Sr4Hf3TiO11 in Pm
functional: DFT (r2SCAN)
DOS within ~0.4 eV of EF: 0.153 states/eV per atom

HgCl2 in Pnma
functional: GW (G0W0 from PBE)
calculated smallest direct gap: 5.115 eV
experimental value: optical gap = 4.45 eV (300 K, optical absorption edge)

ordered Sn0.5Si0.125Ge0.375 in R3m, uniaxial strain ε = +0.75% along [0001]
functional: HLE17
DOS within ~0.2 eV of EF: 0.103 states/eV per atom

VMnFeGa in F-43m
functional: rVV10
atomic volume: 12.1 Å³/atom

Sc3CuO in Cmcm
functional: WC
DOS within ~0.2 eV of EF: 0.873 states/eV per atom

BaAg2Si in R3m, same cell size and shape as BaCu2Si
functional: r²SCAN+rVV10
calculated electronic band gap: 0.00 eV

chalcopyrite CuAlS2 in I-42d, (001)-plane biaxial strain: +1%
functional: hybrid DFT (HSE06)
calculated electronic band gap: 3.16 eV
experimental value: unstrained CuAlS2 (I-42d): band gap = 3.35 eV

PtAl in P63/mmc
functional: DFT (PBEsol)
atomic volume: 16.5 Å³/atom